First-principles data

Compound; Symmetry; Case; Functional; Cell volume per atom [Å^3/atom]; experimental value
tetragonal BaAl2Se4; I422; -; PET-OMat-S+D3(BJ) (machine-learned potential); 28.3; -
rhombohedral Ba2LaNbO6; R-3; -1.6% biaxial strain parallel to (0001); DFT (PBEsol); 15.6; unstrained Ba2LaNbO6 (C2/m): volume 16.10 Å³/atom (diffraction)
orthorhombic Sn; Cmce; -; DFT (PBEsol); 26.4; Sn (I41/amd): volume 27.05 Å³/atom (diffraction)
monoclinic Mg3Te2S; Cc; -; MACE-MPA-0 (machine-learned potential); 30.3; -
triclinic BeCd2Hg2Te5; P1; -; DFT (PBEsol); 31.3; -
cubic CoInSb; F-43m; -; MS1; 19.2; -
tetragonal PtAg3Zn4; P4/mmm; -; SevenNet-l3i5 (machine-learned potential); 16.0; -
YScO3; Imma; -; DFT (r2SCAN); 12.5; -